With r2SCAN+U, we obtain for Na2AgCu3O6 in C2/m (temperature: 300) a c-axis lattice thermal conductivity at room temperature from the Boltzmann transport equation with r2SCAN+U of 2.43 W/m·K.
Calculations on BeCo2O4 in Fd-3m (temperature: 300) with r2SCAN+U+rVV10 yield a c-axis lattice thermal conductivity at room temperature from the Boltzmann transport equation with r2SCAN+U of 88.83 W/m·K.
Calculations on Hf₃V₄O₁₆ in #122 (temperature: 300) with r2SCAN+U yield a c-axis lattice thermal conductivity at room temperature from the Boltzmann transport equation with r2SCAN+U of 1.80 W/m·K.
With r2SCAN+U, we obtain for Hf₂V₂O₉ in #64 (temperature: 300) a c-axis lattice thermal conductivity at room temperature from the Boltzmann transport equation with r2SCAN+U of 2.92 W/m·K.
Calculations on Al2WO6 in P42/mnm (temperature: 300) with r2SCAN+U yield a c-axis lattice thermal conductivity at room temperature from the Boltzmann transport equation with r2SCAN+U of 14.38 W/m·K.
With r2SCAN+U, we obtain for Ba3Cu26O16 in R32 (temperature: 300) a c-axis lattice thermal conductivity at room temperature from the Boltzmann transport equation with r2SCAN+U of 0.75 W/m·K.
With r2SCAN+U, we obtain for CaCu₂O₄ in #57 (temperature: 300, grain: 50) a c-axis lattice thermal conductivity at room temperature from the Boltzmann transport equation with r2SCAN+U of 13.37 W/m·K and a normalised phonon thermal conductivity κph/κph,bulk at grain size d = 50 nm and T = 300 K (r2SCAN+U) of 57 %.
Experiment gives SrWO4 (I41/a) a thermal conductivity of 2.95 W/(m K) (along c, at 303 K, by the laser flash method, on a single crystal). With r2SCAN+U, we obtain for SrWO₄ in #14 (temperature: 300) a c-axis lattice thermal conductivity at room temperature from the Boltzmann transport equation with r2SCAN+U of 1.32 W/m·K.
With r2SCAN+U, we obtain for Cu₂MoO₄ in #13 (temperature: 300) a c-axis lattice thermal conductivity at room temperature from the Boltzmann transport equation with r2SCAN+U of 2.39 W/m·K.
In the lab, V2O5 (Pmmn) shows a thermal conductivity of 4.4 W/(m K) (298 K). With r2SCAN+U+rVV10, we obtain for shcherbinaite (V₂O₅) (temperature: 300) a c-axis lattice thermal conductivity at room temperature from the Boltzmann transport equation with r2SCAN+U of 3.74 W/m·K.
Calculations on Cu₃GeTa₃O₁₁ in #167 (temperature: 300) with r2SCAN+U yield a c-axis lattice thermal conductivity at room temperature from the Boltzmann transport equation with r2SCAN+U of 2.30 W/m·K.
Calculations on AlVO₄ in #63 (temperature: 300) with r2SCAN+U yield a c-axis lattice thermal conductivity at room temperature from the Boltzmann transport equation with r2SCAN+U of 19.80 W/m·K.